| Formula | Space group | Case | Functional | Remark | Average volume per atom [Å3/atom] | experiment |
|---|---|---|---|---|---|---|
| MoWCoNi | P4/nmm, tetragonal | (1+1) SL | SevenNet-l3i5 (machine-learned potential) | - | 13 | - |
| ordered Fe₂In₀.₅Ga₀.₅ | P3̄m1, trigonal | (2+2) SL | r2SCAN meta-GGA | - | 14 | - |
| MnCu₅ | Amm2, orthorhombic | - | MACE-MPA-0 (machine-learned potential) | not the ground state | 12 | - |
| Zn2GaAl | C2/m | - | r2SCAN meta-GGA | - | 15 | - |
| Th₂CuAgAsPO₂ | Pmm2, orthorhombic | (1+1) SL | r2SCAN meta-GGA | - | 17 | - |
| LuSe | P63/mmc | - | r2SCAN meta-GGA | - | 22 | LuSe (Fm-3m): volume 21.67 Å³/atom (diffraction) |
| ZrNbVMn | Pmma, orthorhombic | (2+2) SL | MACE-MPA-0 (machine-learned potential) | - | 16 | - |
| Ba₂Au₂GaSn | P2₁/c, monoclinic | (2+2) SL | HSE06 hybrid DFT | - | 28 | - |